Calculated properties

According to DFT (r2SCAN), Sr2IrGa6 (P-3m1, #164) has a field gradient Vzz (Ir) of -7.64 ×10²¹ V/m² and a field gradient's asymmetry (Ir) of 0.00.
According to r²SCAN+rVV10 and r²SCAN, KLaGeS4 (P21) has an electron polaron mass of 2.9 m_e and a hole polaron mass of 2.4 m_e.
According to DFT (r2SCAN), Ba3SrPt3 (R-3, #148) has a field gradient Vzz (Pt) of -13.9 ×10²¹ V/m² and a field gradient's asymmetry (Pt) of 0.62.
According to G0W0@r²SCAN, PbVO3Cl (Pnma, #62) (on the r2SCAN+rVV10 structure) has a computed least direct gap of 3.72 eV. Experiment gives PbVO3Cl (Pnma) a band gap of 2.25 eV (powder, diffuse reflectance).
According to HSE06 with spin–orbit coupling, Sr6GaN5 (P6_3/mcm, #193) has a undoped carriers of each sign (600 K) of 1.1e+15 per cm³.
According to DFT (r2SCAN), the 193Ir Mössbauer spectrum of Hf6IrBi2 (P-62m) has a quadrupole splitting (Ir) of 5.68 mm/s, a field gradient Vzz (Ir) of 36.8 ×10²¹ V/m² and a field gradient's asymmetry (Ir) of 0.00.
According to r²SCAN+rVV10, the 197Au Mössbauer spectrum of CsAuBr2 (R-3m) has a quadrupole splitting (Au) of -4.07 mm/s, a field gradient Vzz (Au) of -38.4 ×10²¹ V/m² and a field gradient's asymmetry (Au) of 0.00.
At the hybrid DFT (HSE06) level, a defect pair of a silicon substitutional on aluminum and an oxygen monovacancy in theta-Al2O3 shows a binding energy (positive if they attract) (Si_Al(+1) + v_O(0) → Si_Al–v_O(+1)) of 0.40 eV, a binding energy (positive if they attract) (Si_Al(0) + v_O(0) → Si_Al–v_O(0)) of 1.16 eV and a binding energy (positive if they attract) (Si_Al(-1) + v_O(0) → Si_Al–v_O(-1)) of 1.27 eV.
At the r²SCAN with spin–orbit coupling level, Co13Pt3 (P-6m2) shows a magnetic anisotropy constant of 1.21 MJ/m³, a magnetic anisotropy energy of 0.11 meV per magnetic atom, a magnetic anisotropy field of 1.9 T, a magnetic hardness parameter of 0.77 and a bound on the energy product of 511 kJ/m³.
According to r²SCAN with HSE06 band edges, a niobium-on-lithium antisite defect in ferroelectric LiNbO3 (R3c, #161) (in the growth that favours it most) (remark: further charges may be stable) has a formation energy with Fermi level at valence band top (charge +4) of -14.69 eV, a formation energy with Fermi level at valence band top (charge +3) of -10.75 eV and a formation energy with Fermi level at valence band top (charge +2) of -6.76 eV.
According to r²SCAN with spin–orbit coupling, NbMnGa (Imma, #74) has an orbital moments (spins along b, Mn) of 0.002 μB and an orbital moments (spins along c, Mn) of 0.002 μB.
According to DFT (r2SCAN), the 197Au Mössbauer parameters of Zr8Ni3Au (C222, #21) has a quadrupole splitting (Au) of 0.67 mm/s, a field gradient Vzz (Au) of 6.21 ×10²¹ V/m² and a field gradient's asymmetry (Au) of 0.29.
According to DFT (r2SCAN), TiV5Au2 (P-4m2) has a quadrupole coupling size (Au) of 22.5 MHz and a highest NQR line (Au) of 11.3 MHz.
According to r²SCAN+rVV10, C12H10Cl2HgN2O4 (P-1, #2) has a quadrupole coupling size (Hg) of 92.5 MHz and a highest NQR line (Hg) of 50.4 MHz.
At the r²SCAN+rVV10 with HSE06 band edges level, a cubic PbS (100)/orthorhombic Sb2Se3 (100) stack (remark: this method missed its lab check) shows a conduction offset (film less substrate) of 0.02 eV.
At the r²SCAN with HSE06 band edges level, Mn on Mo's site in Al2Mo3O12 (Pbcn) (site 8d at 0.15 0.1 0.38) shows a transition level above valence band (+1/0) of 2.04 eV and a transition level below conduction band (+1/0) of 3.25 eV.